Simulation summary

Q: What does PBEsol give for tetragonal Rb2PtCl4 (space group No. 123)?
A: The electron effective mass is 0.95 m_e.

Task: estimate the PBEsol result for orthorhombic FeAg3 (space group No. 25).
Answer: E_f 0.29 eV atom⁻¹

Q: What does HSE06 give for orthorhombic Mn4O5 (space group No. 63) (remark: not the ground state)?
A: The net magnetic moment μ is 2.00 μ_B/atom.

Q: What does PBEsol give for rock-salt ZnO (space group No. 225)?
A: The K0 is 187 GPa.
When it is measured, the bulk modulus is 202.5 GPa (powder, 300 K, high-pressure X-ray diffraction).

Q: What does r2SCAN give for monoclinic Y2SiGeO7 (space group No. 8) (-3% uniaxial deformation along [010], cell otherwise fixed)?
A: The mean nearest-neighbour distance is 1.768 Å, the minimum distance from Y to its nearest neighbors is 2.192 Å and the distance from Y to its farthest first-shell neighbor is 2.327 Å.

Task: estimate the PBEsol result for tetragonal AlGaP2 (space group No. 115) (uniaxial strain ∥ [110]: -1.5%).
Answer: lowest optical phonon frequency at Γ (imaginary shown as negative) 114.8 cm^-1

Q: What does r2SCAN give for rhombohedral Ni3SO6 (space group No. 146) (FM spin arrangement)?
A: The largest local magnetic moment (spin contribution) is 1.652 Bohr magnetons.

Task: estimate the PBE result for SnGe (space group R-3m).
Answer: mass per unit volume 5.230 g/cm³, mean nearest-neighbour distance 2.662 Å, a 4.391 Å, unit-cell parameter c 21.83 Å and Sn-site bond length averaged over the 4 nearest neighbours 2.771 Å

Q: What does revPBE give for hexagonal WBiI (space group No. 187)?
A: The calculated band gap is 0.00 eV.

Q: What does PET-OMAD-S (machine-learned potential) give for hcp Re (space group P63/mmc) (-0.75% biaxial strain in the (0001) plane) (remark: without LO-TO splitting)?
A: The maximum zone-center phonon frequency (no LO-TO splitting) is 145 cm^-1.

Q: What does PBE give for beta-NiZn (space group No. 221) (uniaxial strain ∥ [001]: -2.4%)?
A: The mass per unit volume is 8.562 g/cm³, the mean nearest-neighbour distance is 2.501 Å, the minimum distance from Ni to its nearest neighbors is 2.501 Å and the distance from Ni to its farthest first-shell neighbor is 2.501 Å.

Task: estimate the LDA result for rhombohedral YInN2 (space group No. 166) (remark: without LO-TO splitting).
Answer: maximum zone-center phonon frequency (no LO-TO splitting) 558 cm^-1

Task: estimate the r2SCAN+rVV10+SOC result for hexagonal InTe (space group No. 194).
Answer: atomic volume 35.9 Å3/atom
In the lab, InTe (Fm-3m) shows a volume of 29.22 Å³/atom (diffraction).

Q: What does PBEsol give for monoclinic HfZrTi2O8 (space group No. 6) (uniaxial strain ∥ [010]: +1.5%)?
A: The distance from Ti to its farthest first-shell neighbor is 1.996 Å and the average Poisson strain is -0.162 %.

Q: What does r2SCAN+SOC give for monoclinic PbSiGe (space group No. 8) (at the lattice parameters of SnSiGe)?
A: The calculated band gap is 0.00 eV.

Q: What does LDA give for tetragonal YInP2 (space group No. 123)?
A: The lowest optical phonon frequency at Γ (imaginary shown as negative) is 31.63 cm^-1.

Q: What does MACE-MPA-0 (machine-learned potential) give for orthorhombic Hf2ZrSnO8 (space group No. 25)?
A: The lowest optical phonon frequency at Γ (imaginary shown as negative) is -84.31 cm^-1.

Q: What does revPBE+D3(BJ) give for monoclinic Lu4O3S3 (space group No. 8) (remark: doubtful: it includes the strain energy of another functional's geometry)?
A: The E_f is -2.69 eV atom⁻¹.

Q: What does LDA give for orthorhombic VCo2NiSi2 (space group No. 26) (+2.4% biaxial strain parallel to (001))?
A: The electronic density of states near the Fermi level (within about 0.4 eV) is 0.990 states/eV per atom, the spin polarization ratio near the Fermi energy is 13.40 % and the largest local magnetic moment (spin contribution) is 1.081 Bohr magnetons.

Task: estimate the PBE+D3(BJ) result for In3GaSe3S (space group P3m1).
Answer: orientationally averaged effective hole mass (harmonic average) 0.175 m_e

Q: What does non-SCC DFTB (tight binding) give for beta-cristobalite SiO2 (space group No. 122) (+1% biaxial strain parallel to (001))?
A: The elastic strain energy is 0.346 meV/atom and the mean in-plane stress σ∥ (positive = tensile) is 0.399 GPa.

Q: What does r2SCAN+D3(BJ) give for monoclinic Ti2Sn2S5Se3 (space group No. 6)?
A: The minimum distance from Sn to its nearest neighbors is 2.541 Å and the distance from Sn to its farthest first-shell neighbor is 2.669 Å.

Task: estimate the PBEsol result for trigonal InGaAlP3 (space group No. 156) (+2% biaxial strain parallel to (0001)) (remark: doubtful).
Answer: ε∞ (isotropic average) 10.33 and polarization-averaged long-wavelength refractive index 3.214

Q: What does PBE give for NiTiF6 (space group Fm-3m) (on the lattice of NiZrF6) (remark: without LO-TO splitting)?
A: The maximum zone-center phonon frequency (no LO-TO splitting) is 556 cm^-1.